We ran PBEsol on zinc-blende GaN (F-43m) (+3% shear strain between [110] and [001]) (remark: without LO-TO splitting) and found that its highest optical phonon frequency at Γ is 543 cm⁻¹. As measured, unstrained GaN (F-43m) has a highest zone-centre phonon of 552 cm⁻¹.
When CaMgTe₂ (R3̄m, no. 166) is calculated with PBEsol (remark: without LO-TO splitting), the highest optical phonon frequency at Γ is 246 cm⁻¹.
We ran r2SCAN on ordered CuAlSe₀.₅S₀.₅Te (C2, no. 5) and found that its lowest zone-center optical phonon frequency (negative if imaginary) is 60.88 cm⁻¹.
We ran r2SCAN on Ca₂PbSnO₆ (P2₁/c, no. 14) and found that its crystallographic density Dx is 6.406 g/cm^3, its mean NN distance is 2.129 angstrom, its a-axis lattice constant is 5.586 angstrom, its b-axis lattice constant is 5.802 angstrom, its length of lattice vector c is 9.780 angstrom and its conventional-cell β is 124.8 deg.
We ran LDA on Ir₂PdLi₃ (Cmmm, no. 65) (in the Ir₂PdZn₃ lattice) and found that its near-Fermi-level density of states (DOS, window half-width ≈ 0.2 eV) is 0.903 states/eV per atom.
When SrGeP₂ (I4̄2d, no. 122) is calculated with SevenNet-0 (machine-learned potential) (remark: without LO-TO splitting), the highest optical phonon frequency at Γ is 312 cm⁻¹.
When CuPt-type GaAs₀.₅Sb₀.₅ is calculated with PBEsol, the θD from elastic constants is 283.2 K.
We ran r2SCAN on SrCaNBr (P3̄m1, no. 164) (in the SrCaNI lattice) and found that its lowest zone-center optical phonon frequency (negative if imaginary) is 36.38 cm⁻¹, its orientationally averaged electronic relative permittivity εr,∞ is 4.439, its long-wavelength refractive index n∞ averaged over polarisation directions is 2.107 and its double refraction (ne − no) is -0.048.
When HfCuSi₂ (P4/nmm, no. 129) (+2.4% isotropic strain within the (001) plane) is calculated with optB88-vdW, the near-Fermi-level density of states (DOS, window half-width ≈ 0.2 eV) is 0.425 states/eV per atom.
When LiScAlBiO₆ (R3, no. 146) is calculated with WC, the mh* (harmonic average over directions) is 3.643 m_e and the formation energy referenced to the R3 phases of LiSc₂BiO₆ and LiAl₂BiO₆ is 17.17 meV per atom.
We ran PBEsol on ordered CsCdBr₀.₅Cl₂.₅ (Cm, no. 8) and found that its static k value is 8.3.
When LaAgIn₃ (I4mm, no. 107) is calculated with MACE-MPA-0 (machine-learned potential), the elastic stiffness coefficient c44 is 22.93 GPa, the Poisson's ratio from the Hill-averaged bulk and shear moduli is 0.350, the longitudinal sound speed in the polycrystalline material is 3.438 km s⁻¹, the transverse elastic wave velocity in the polycrystal is 1.651 km s⁻¹ and the θD from elastic constants is 186.4 K.
We ran rSCAN on KGa2F7 (Cmmm) and found that its theoretical lowest direct band-gap energy E_dir is 5.016 eV.
When Hf4CuZn (P4/mmm) is calculated with HSE06, the theoretical band-gap energy is 0.00 eV.
When Ba3PtAu2Sb3 (R32) (on the lattice of Ba3PtAu2As3) is calculated with r2SCAN (remark: without LO-TO splitting), the highest optical phonon frequency at Γ is 230 cm⁻¹.
We ran HSE06 on bismuth monotelluride (BiTe) (Fm3̄m, no. 225) (in the InTe lattice) and found that its theoretical band-gap energy is 0.00 eV.
When Hf₃As₄ (I4̄3d, no. 220) is calculated with PET-OMat-S (machine-learned potential), the longitudinal sound speed in the polycrystalline material is 4.270 km s⁻¹, the transverse elastic wave velocity in the polycrystal is 2.214 km s⁻¹ and the θD from elastic constants is 275.1 K.
When TiRhCu (C2/c, no. 15) (+1.5% isotropic strain within the (010) plane) is calculated with r2SCAN, the theoretical band-gap energy is 0.00 eV.
We ran SOGGA on SnGeSi (C2/m) (remark: doubtful: it includes the strain energy of another functional's geometry) and found that its formation enthalpy is 0.07 eV per atom.
We ran r2SCAN+SOC on ordered GeS₀.₅Te₀.₅ (I4̄2d, no. 122) and found that its cell volume per atom is 25.9 A^3/atom.
When ordered Sr₀.₅Ca₀.₅AuAs (Imm2, no. 44) is calculated with optPBE-vdW, the G_VRH is 27.50 GPa, the aggregate Young's modulus Y (VRH) is 71.29 GPa, the max. Γ phonon freq. (computed cell) is 194.1 cm⁻¹, the Poisson's ratio from the Hill-averaged bulk and shear moduli is 0.296, the longitudinal sound speed in the polycrystalline material is 3.529 km s⁻¹ and the transverse elastic wave velocity in the polycrystal is 1.899 km s⁻¹.
When Na₂AgF₃ (Immm, no. 71) is calculated with PBEsol, the cell volume per atom is 13.3 A^3/atom.
We ran r2SCAN+D3(BJ) on ordered Mg₀.₅Cd₀.₅Sc₄Zr (I4/mmm, no. 139) (+0.8% isotropic strain within the (110) plane) and found that its cell volume per atom is 23.5 A^3/atom.
When ZnSiN2 (R3m) (at 9 GPa) is calculated with r2SCAN+D4, the cell volume per atom is 10.0 A^3/atom.